| compound | symmetry | system | method | remark | result | experimental value |
|---|---|---|---|---|---|---|
| Mn2B | I4/mcm | - | BLYP | - | average DOS within approximately ±0.2 eV of the Fermi level 0.954 states/eV per atom | - |
| CoTe | P63/mmc | - | DFT (LDA) | - | average DOS within approximately ±0.2 eV of the Fermi level 0.829 states/eV per atom; ⟨vF⟩ 3.535 10⁵ m/s | - |
| Ta3ZrW2 | P4/mmm | +2% uniaxial strain along [001] | DFT (r2SCAN) | - | average DOS within approximately ±0.2 eV of the Fermi level 0.926 states/eV per atom; strain energy Es 4.190 meV/atom; stress along the uniaxial loading direction (positive for tension) 3.790 GPa | - |
| WC-type TaC | P-6m2 | +2.25% shear strain between [11-20] and [1-100] | MGGAC | - | average DOS within approximately ±0.2 eV of the Fermi level 0.793 states/eV per atom; ⟨vF⟩ 3.723 10⁵ m/s | - |
| Ti2WNi | P4/mmm | - | DFT (LDA) | - | average DOS within approximately ±0.2 eV of the Fermi level 0.909 states/eV per atom; ⟨vF⟩ 3.212 10⁵ m/s | - |
| 1T-MnSe2 | P-3m1 | +2.25% biaxial strain in the (0001) plane, other dimensions held | MS-PBEl | - | average DOS within approximately ±0.2 eV of the Fermi level 0.227 states/eV per atom; ⟨vF⟩ 4.107 10⁵ m/s; spin polarisation near the Fermi level 79.76 %; largest atomic spin magnetic moment 3.355 μB | unstrained MnSe2 (cubic, Pa-3): ordered moment 5 μB (for Mn, 4.2 K) |
| Ba | Cmcm | - | DFT (LDA) | - | average DOS within approximately ±0.2 eV of the Fermi level 1.410 states/eV per atom; ⟨vF⟩ 3.191 10⁵ m/s | - |
| Y2In | P6_3/mmc | +2.4% uniaxial strain along [1-100], other dimensions held | DFT (LDA) | - | average DOS within approximately ±0.2 eV of the Fermi level 1.410 states/eV per atom | - |
| SrNi2Si2N | I4/mmm | +3% uniaxial strain along [100], other dimensions held | hybrid DFT (HSE06) | - | average DOS within approximately ±0.2 eV of the Fermi level 0.244 states/eV per atom; strain energy Es 6.138 meV/atom; stress along the uniaxial loading direction (positive for tension) 4.609 GPa | - |
| HgGa4P4Te | R3m | - | vdW-DF-cx | - | average DOS within approximately ±0.2 eV of the Fermi level 0.077 states/eV per atom | - |
| PdPt | C2/m | - | HSE12s | - | average DOS within approximately ±0.2 eV of the Fermi level 1.219 states/eV per atom; ⟨vF⟩ 3.872 10⁵ m/s | - |
| InAu2Bi | Pm | at 4 GPa | DFT (PBEsol) | - | average DOS within approximately ±0.2 eV of the Fermi level 0.381 states/eV per atom; ⟨vF⟩ 9.625 10⁵ m/s | - |
| AgTi4SnC2 | P-6m2 | - | DFT (r2SCAN) | - | average DOS within approximately ±0.2 eV of the Fermi level 0.577 states/eV per atom | - |
| Sc2ZnSi2 | P4/mbm | - | DFT (LDA) | - | average DOS within approximately ±0.2 eV of the Fermi level 0.269 states/eV per atom | - |
| MnFe2Co3 | P4/mmm | - | PBEsol+SOC | - | average DOS within approximately ±0.2 eV of the Fermi level 0.434 states/eV per atom; largest atomic spin magnetic moment 3.146 μB; magnitude of the largest atomic orbital magnetic moment 0.072 μB | - |
| CaMgZn2Ga | I-4m2 | - | DFT (r2SCAN) | - | average DOS within approximately ±0.2 eV of the Fermi level 0.447 states/eV per atom | - |
| RhPt3Zn4 | P4/mmm | +4.5% shear strain between [100] and [001] | DFT (r2SCAN) | - | average DOS within approximately ±0.2 eV of the Fermi level 0.196 states/eV per atom; strain energy Es 9.189 meV/atom; shear stress σs 4.714 GPa | - |
| Zr2CuAs4 | P-4m2 | +0.75% biaxial strain in the (001) plane | OFR2 | - | average DOS within approximately ±0.2 eV of the Fermi level 0.236 states/eV per atom | - |
| NbMo2Se2Te4 | P3m1 | at 1.5 GPa | DFT (LDA) | - | average DOS within approximately ±0.2 eV of the Fermi level 0.451 states/eV per atom | - |
| LuIr | P6_3/mmc | +1.2% uniaxial strain along [0001] | HSE12s | - | average DOS within approximately ±0.2 eV of the Fermi level 0.406 states/eV per atom; ⟨vF⟩ 4.279 10⁵ m/s; strain energy Es 0.491 meV/atom; stress along the uniaxial loading direction (positive for tension) 0.836 GPa | - |
| V6Nb | R-3 | on the lattice of Ta6Nb | HSEsol | doubtful: this method may have relaxed the cell to another structure than the given one | average DOS within approximately ±0.2 eV of the Fermi level 0.940 states/eV per atom | - |
| zinc-blende CuO | - | -1.2% uniaxial strain along [110] | DFT (PBEsol) | - | average DOS within approximately ±0.2 eV of the Fermi level 1.162 states/eV per atom; ⟨vF⟩ 2.832 10⁵ m/s; strain energy Es 0.235 meV/atom; stress along the uniaxial loading direction (positive for tension) -0.593 GPa | - |
| LaYGaAl | F-43m | - | r2SCAN+D3(BJ) | - | average DOS within approximately ±0.2 eV of the Fermi level 0.373 states/eV per atom; ⟨vF⟩ 5.441 10⁵ m/s | - |
| Rh3Sb | P6_3/mmc | - | DFT (PBEsol) | - | average DOS within approximately ±0.2 eV of the Fermi level 0.752 states/eV per atom; isotropic shear modulus μ (Hill approximation) 73.11 GPa; isotropic Young's modulus in the Voigt–Reuss–Hill (VRH) scheme 198.6 GPa; c11 363.9 GPa; c12 156.8 GPa; c13 166.6 GPa | - |
| Au | Fm-3m | -3% uniaxial strain along [001] | OFR2 | - | average DOS within approximately ±0.2 eV of the Fermi level 0.281 states/eV per atom; ⟨vF⟩ 13.64 10⁵ m/s; Drude plasma energy ħω_p averaged over directions 8.987 eV; in-plane Drude plasma frequency 9.008 eV; free-carrier plasma energy in the c direction 8.945 eV; mean ρ0 × λ over crystal directions 8.394 10⁻¹⁶ Ω m² | unstrained Au (Fm-3m): plasma energy 9.02 eV (Drude fit to measurements, epsilon infinity taken as 1), plasma energy 9.03 eV (Drude fit by eye to infrared optical constants), plasma energy 9.1 eV (Drude model parameter) |
| MnAl | Pm-3m | -1% biaxial strain in the (111) plane | r2SCAN+SOC | - | average DOS within approximately ±0.2 eV of the Fermi level 0.529 states/eV per atom; largest atomic spin magnetic moment 3.313 μB; magnitude of the largest atomic orbital magnetic moment 0.012 μB | unstrained MnAl (τ, P4/mmm): ordered moment 1.94 μB (for Mn) |
| YRu2SiP | I4mm | - | TM | - | average DOS within approximately ±0.2 eV of the Fermi level 0.339 states/eV per atom | - |
| B3GaAlSb5 | R3m | - | DFT (PBEsol) | - | average DOS within approximately ±0.2 eV of the Fermi level 0.116 states/eV per atom | - |
| V5Pd | Cmmm | -0.75% uniaxial strain along [001] | DFT (r2SCAN) | - | average DOS within approximately ±0.2 eV of the Fermi level 0.847 states/eV per atom; strain energy Es 0.431 meV/atom; stress along the uniaxial loading direction (positive for tension) -1.582 GPa | - |
| CoN | F-43m | at 12 GPa | DFT (PBEsol) | - | average DOS within approximately ±0.2 eV of the Fermi level 0.678 states/eV per atom; ⟨vF⟩ 5.192 10⁵ m/s | - |
| La2Cu3Si | Pmm2 | - | N12 | - | average DOS within approximately ±0.2 eV of the Fermi level 0.676 states/eV per atom | - |
| CuPdNi2Ge2 | P4mm | - | r2SCAN+rVV10 | - | average DOS within approximately ±0.2 eV of the Fermi level 0.477 states/eV per atom | - |